Simulation summary

Calculations on ordered Sr<sub>0.5</sub>Ca<sub>0.5</sub>HfO<sub>3</sub> (Imm2) with r2SCAN meta-GGA yield a volume of 13.3 Å^3/atom. Calculations on In3 Ir1 Sc4 (P4/mmm) with r2SCAN+rVV10 yield a volume of 20.7 Å^3/atom. Calculations on Si2 Te1 (Cmcm) with r2SCAN+U+rVV10 yield a volume of 25.9 Å^3/atom. With r2SCAN meta-GGA, we obtain for ordered Ta<sub>0.5</sub>Nb<sub>0.5</sub>W (Immm) a volume of 16.7 Å^3/atom. Calculations on Ag1 As16 Hg7 (P1) with r2SCAN+rVV10 yield a volume of 25.8 Å^3/atom. With r2SCAN meta-GGA, we obtain for Cu3 Th1 (Pmmn) a volume of 17.8 Å^3/atom. With r2SCAN meta-GGA, we obtain for In3AsO7 (C2221) a volume of 11.4 Å^3/atom. Calculations on Be4 Cd3 P16 Sn8 W1 (I-4) with r2SCAN meta-GGA yield a volume of 22.3 Å^3/atom. With r2SCAN+rVV10, we obtain for Au2 Bi2 Ca3 (Immm) a volume of 28.1 Å^3/atom. With r2SCAN meta-GGA, we obtain for Mn3 Mo1 Ni12 (P4/mmm) a volume of 11.3 Å^3/atom. With r2SCAN meta-GGA, we obtain for La7Ni16 (I-42m) a volume of 16.5 Å^3/atom. When it is measured, the volume is 17.06 Å³/atom (diffraction). With r2SCAN+U, we obtain for high-pressure clinoenstatite (MgSiO<sub>3</sub>) a volume of 10.1 Å^3/atom. In the lab, MgSiO3 (Pbca) shows a volume of 10.40 Å³/atom (diffraction).